Calculated properties

formula  symmetry  system  functional  remark  result  measured
monoclinic TlInTe<sub>5</sub>  C2, No. 5  -  PBE+D3(BJ)  doubtful: the gap is so narrow that the bands may be inverted  CBM effective mass 0.20 m_e  -
zinc-blende mercury(II) telluride  -  -  PET-MAD-S 1.6+D3(BJ) (machine-learned potential)  -  bulk modulus B 41 GPa  bulk modulus 47.59 GPa
orthorhombic MgSnO<sub>2</sub>I<sub>2</sub>  Pmm2, No. 25  -  PBE+D3(BJ)  -  ρ 5.352 g/cm^3; mean nearest-neighbour (NN) spacing 2.348 Å; lattice parameter a 3.708 Å; unit cell dimension b 3.982 Å; lattice parameter c 9.009 Å; mean distance between the tin site and the 4 closest atoms 2.125 Å  -
YLuAl2O6  No. 164  -  PBE  without LO-TO splitting  top zone-centre optical mode 818 1/cm  -
Ta3SbN4O4  Cm  -  r2SCAN  -  ρ 7.978 g/cm^3; mean nearest-neighbour (NN) spacing 1.944 Å; lattice parameter a 13.14 Å; unit cell dimension b 3.846 Å; lattice parameter c 6.783 Å; lattice parameter β (conventional cell) 107.7 deg  -
orthorhombic YSc<sub>6</sub>InN<sub>8</sub>  Pmm2, No. 25  under biaxial strain of +1.5% in the (001) plane, other dimensions fixed  PBE  -  theoretical lowest direct band-gap energy E<sub>dir</sub> 0.372 eV  -
AuCu3-type ScIn3  Pm-3m  -0.5% biaxial strain in the (111) plane  r2SCAN  doubtful  average DOS within approximately ±0.2 eV of the Fermi level 0.483 states/eV per atom; average v<sub>F</sub> 6.055 10⁵ m/s  -
AuInSbCl  R3m  at 1.5 GPa  PBE  -  average DOS within approximately ±0.2 eV of the Fermi level 0.498 states/eV per atom; average v<sub>F</sub> 5.620 10⁵ m/s  -
cubic GaAl<sub>3</sub>N<sub>4</sub>  P-43m, No. 215  at 8 GPa  GW (G₀W₀@PBE)  -  theoretical energy gap 4.8 eV  Al0.75Ga0.25N (alloy, wurtzite, P63mc): band gap 5.25 eV (film, 300 K, deep-UV photoluminescence)
monoclinic Hg<sub>2</sub>ZnTe<sub>3</sub>  C2, No. 5  uniaxially strained by +1% along [100]  PBE  -  cell volume per atom 32 Å³/atom  -
monoclinic PdRu<sub>3</sub>Ge<sub>2</sub>Si<sub>2</sub>  Pm, No. 6  -  r2SCAN  -  formation energy per atom -0.5 eV per atom  -
monoclinic NiCuSe<sub>2</sub>S<sub>2</sub>  P2/m, No. 10  uniaxially strained by +1.5% along [001]  PBEsol  -  lattice parameter a 4.762 Å; unit cell dimension b 3.619 Å; lattice parameter c 5.834 Å; ρ 5.686 g/cm^3; mean nearest-neighbour (NN) spacing 2.299 Å; minimum first-shell coordination distance d<sub>min</sub> of S 2.103 Å  -
tetragonal copper monoxide  P4<sub>2</sub>/mmc, No. 131  -  PET-OMat-S (machine-learned potential)  -  single-crystal elastic constant C44 12.35 GPa; Poisson's ratio (Hill) 0.424; longitudinal wave speed c<sub>L</sub> in a polycrystal 5.519 km s⁻¹; transverse sound velocity v<sub>t</sub> of the polycrystalline aggregate 2.007 km s⁻¹; elastic-constant Debye temperature T<sub>D</sub> 304.4 K  CuO (C2/c): Poisson's ratio 0.31 (polycrystal, measured elastic data extrapolated to full density), Debye temperature 390 K (calorimetric, low-temperature heat capacity)
monoclinic TaNbS<sub>5</sub>  P2<sub>1</sub>/m, No. 11  -  PBEsol  doubtful: it relaxed to a cell whose proportions differ from the given one's by over 8%  cell volume per atom 27 Å³/atom  -
tetragonal lutetium orthotantalate  P-4m2, No. 115  -  PBE  doubtful: it includes the strain energy of another functional's geometry  formation energy per atom -3.0 eV per atom  -
orthorhombic ScVSi<sub>2</sub>  Pmn2<sub>1</sub>, No. 31  under biaxial strain of +2% in the (001) plane, other dimensions fixed  PBE  -  mean nearest-neighbour (NN) spacing 2.518 Å; minimum first-shell coordination distance d<sub>min</sub> of Si 2.430 Å; largest Si–ligand distance in the first coordination shell 3.027 Å  -
hexagonal InGa<sub>3</sub>N<sub>4</sub>  P6<sub>3</sub>mc, No. 186  applied [1-100]–[0001] shear of +3.38%  PBE+D3(BJ)  -  theoretical lowest direct band-gap energy E<sub>dir</sub> 1.179 eV  InGa3N4 (alloy, P63mc): band gap 2.55 eV (film, 105 nm, 295 K, optical transmission)
Ag3Hg  Pm-3m  -  PET-OMAD-S (machine-learned potential)  -  longitudinal wave speed c<sub>L</sub> in a polycrystal 3.559 km s⁻¹; transverse sound velocity v<sub>t</sub> of the polycrystalline aggregate 1.671 km s⁻¹; elastic-constant Debye temperature T<sub>D</sub> 215.7 K  -
orthorhombic MnFe<sub>2</sub>Ga<sub>3</sub>O<sub>9</sub>  Cmcm, No. 63  -  r2SCAN  -  total magnetic moment per atom 0.0 μ_B/atom  -
SiO2  P6222  -1.5% biaxial strain in the (11-20) plane  PBE  -  mean in-plane stress (negative in compression) -3.003 GPa  -
orthorhombic ZrNbP  Pnma, No. 62  biaxial ε<sub>∥</sub> = -2.4%, (001) plane  PBEsol  -  largest Nb–ligand distance in the first coordination shell 2.730 Å; relative change in the (001) interplanar spacing 1.540 %  -
tetragonal YInN<sub>2</sub>  P4/mmm, No. 123  -  PBE  -  single-crystal elastic constant C44 104.2 GPa; Poisson's ratio (Hill) 0.231; longitudinal wave speed c<sub>L</sub> in a polycrystal 6.428 km s⁻¹; transverse sound velocity v<sub>t</sub> of the polycrystalline aggregate 3.804 km s⁻¹; elastic-constant Debye temperature T<sub>D</sub> 520.1 K  -
wurtz-stannite Li<sub>2</sub>CdSnS<sub>4</sub>  -  biaxial ε<sub>∥</sub> = +2.4%, (001) plane  LDA  -  CBM effective mass 0.24 m_e  -
cubic HgV<sub>2</sub>S<sub>4</sub>  Fd-3m, No. 227  -  MACE-MPA-0 (machine-learned potential)  -  shear modulus (VRH average) 26.87 GPa; Young's modulus (Voigt–Reuss–Hill average) 71.52 GPa; single-crystal elastic constant C11 98.97 GPa; single-crystal elastic constant C12 56.31 GPa; single-crystal elastic constant C44 31.35 GPa; Poisson's ratio (Hill) 0.331  -